Computed values

1. WO3 (P-421m), +0.75% biaxial strain in the (001) plane: MACE-MPA-0 (machine-learned potential) (remark: doubtful) atomic volume 14.6 A^3/atom; vs lab value: unstrained WO3 (P21/c): volume = 13.22 Å³/atom (diffraction)
2. Zr3HfLa4Ge4 (C2/m): DFT-r2SCAN atomic volume 25.4 A^3/atom
3. Zr3TaCN3 (P4mm): DFT-PBEsol atomic volume 11.6 A^3/atom
4. MoAs (molybdenum monoarsenide) (P6_3/mmc): DFT (LDA) atomic volume 15.6 A^3/atom
5. AlB4N5 (I-4m2): PET-OMAD-S (machine-learned potential) atomic volume 6.7 A^3/atom
6. Mo2Ti3 (R-3m): DFT-PBEsol atomic volume 15.7 A^3/atom
7. infinite-layer CuSrO2, biaxially strained by -0.8% in the (001) plane: optPBE-vdW atomic volume 13.5 A^3/atom
8. Ag3Rb3Sb2 (R-3m): r2SCAN+D3(BJ) atomic volume 32.8 A^3/atom
9. ordered AlP0.4As0.6 (C2): GFN1-xTB (tight binding) atomic volume 21.5 A^3/atom
10. IrFeSi8 (Cmmm): SevenNet-0 (machine-learned potential) atomic volume 15.0 A^3/atom
11. B2 cesium iodide: DFT-r2SCAN atomic volume 49.1 A^3/atom; vs lab value: volume = 47.62 Å³/atom (diffraction)
12. BiCdInCl6 (P312): DFT-HSE06 atomic volume 33.1 A^3/atom
13. hcp Co (P63/mmc): EAM (force field) atomic volume 11.1 A^3/atom; vs lab value: volume = 11.07 Å³/atom (diffraction)
14. PtRu (P4/mmm): DFT (LDA) atomic volume 13.8 A^3/atom
15. GaAl3AsP2Sb (Amm2): LAK (remark: doubtful: the cell isn't fully relaxed) atomic volume 23.8 A^3/atom
16. Y3LaO6 (Cm): HISS atomic volume 14.1 A^3/atom
17. RbK2F3 (Immm): DFT (LDA) atomic volume 18.9 A^3/atom
18. Bi6O8S (R-3): optPBE-vdW atomic volume 18.4 A^3/atom
19. L12 trititanium aluminide: DFT-HSE06 atomic volume 16.4 A^3/atom; vs lab value: Ti3Al (P63/mmc): volume = 16.72 Å³/atom (300 K, diffraction)
20. WMoRuCu (Pmm2): HISS+SOC atomic volume 14.0 A^3/atom
21. Sn8S3Se4Te (R3m): DFT-PBEsol atomic volume 25.8 A^3/atom
22. CsRb3K2As2 (P3m1), -1% uniaxial strain along [0001]: DFT-r2SCAN atomic volume 41.4 A^3/atom
23. ordered Sc0.5Al0.5N (P4/mmm), biaxially strained by -1.2% in the (001) plane: DFT-PBEsol atomic volume 9.8 A^3/atom
24. ZnMgO2 (Pmmn): PET-MAD-S 1.6+D3(BJ) (machine-learned potential) atomic volume 9.4 A^3/atom